Sc₆C₃As [P2₁/m] | r2SCAN meta-GGA | volume 15.9 Å³/atom
Ca₂TaNbN₄ [P2/m] | r2SCAN meta-GGA | volume 12.1 Å³/atom
NbAuZn [I4mm] | r2SCAN meta-GGA | volume 16.2 Å³/atom
HoInSnCl₆ [P312] | r²SCAN+rVV10 | volume 31.5 Å³/atom
FrRuF₆ [R-3m] | r2SCAN meta-GGA | volume 19.4 Å³/atom
Ra2PtPuO6 [Fm-3m] | r2SCAN meta-GGA | volume 15.3 Å³/atom
SiC [P4₂/mnm] | r2SCAN meta-GGA | volume 10.8 Å³/atom [experimental value: SiC (R3m): volume 10.35 Å³/atom (diffraction)]
YZrZn [P4/nmm] | r2SCAN meta-GGA | volume 23.7 Å³/atom
C₁₄H₁₆CdN₁₀O₈ [P-1] | r²SCAN+rVV10 | volume 9.5 Å³/atom
LiSrLuS3 [C2/m] | r2SCAN meta-GGA | volume 21.8 Å³/atom
Ca₂O(OH)₂ [P-3m1] | r²SCAN+rVV10 | volume 11.7 Å³/atom
Ta₂MoFe [Fm-3m] | r2SCAN meta-GGA | volume 15.4 Å³/atom
ScHf5Zr3 [P63/mcm] | r2SCAN meta-GGA | volume 22.4 Å³/atom
LaH₂I₃ [C2/m] | r²SCAN+rVV10 | volume 36.6 Å³/atom
K₃TlFe₂Cl₉ [Cm] | r²SCAN+U+rVV10 | volume 27.0 Å³/atom
AcCuS₂ [P2₁/c] | r2SCAN meta-GGA | volume 23.8 Å³/atom
Sr2Sc2(B2O5)(BO3)2 [P-1] | r2SCAN meta-GGA | volume 11.6 Å³/atom [experimental value: volume 11.60 Å³/atom (diffraction)]
Li₃In₃CrCl₈ [C2/m] | r²SCAN+U | volume 24.2 Å³/atom
NaAgAs₂O₆ [C2/c] | r2SCAN meta-GGA | volume 13.7 Å³/atom
Na₂CuF₄ [P2₁/c] | r²SCAN+U | volume 12.0 Å³/atom [experimental value: volume 12.26 Å³/atom (diffraction)]
Ba3Cr2O8 [Cc] | r²SCAN+U | volume 15.7 Å³/atom [experimental value: Ba3Cr2O8 (R-3m): volume 15.74 Å³/atom (diffraction)]
Ni₂PtAu [Pmmm] | r2SCAN meta-GGA | volume 13.7 Å³/atom
ZrRh₂Cu [P4/mmm] | r2SCAN meta-GGA | volume 14.8 Å³/atom
NiCu₆Ga [I4/mmm] | r2SCAN meta-GGA | volume 11.6 Å³/atom
OsSi2 [Cmce] | r2SCAN meta-GGA | volume 14.1 Å³/atom
C₁₃H₁₈Cl₂FeN₄O [P1] | r²SCAN+rVV10 | volume 10.0 Å³/atom [experimental value: volume 10.32 Å³/atom (110 K, diffraction)]
Ba₂EuCl₇ [P2₁/c] | r²SCAN+rVV10 | volume 27.9 Å³/atom [experimental value: volume 28.01 Å³/atom (293 K, diffraction)]
Zr₃IrS [Cmcm] | r2SCAN meta-GGA | volume 19.8 Å³/atom
Ag₇Au₂ [P-62m] | r2SCAN meta-GGA | volume 17.5 Å³/atom
Sc₃VRu₄ [P4/mmm] | r2SCAN meta-GGA | volume 15.5 Å³/atom
CaY₃Si₈ [P-4m2] | r2SCAN meta-GGA | volume 19.7 Å³/atom
Ti3Mn8In [Cm] | r2SCAN meta-GGA | volume 14.8 Å³/atom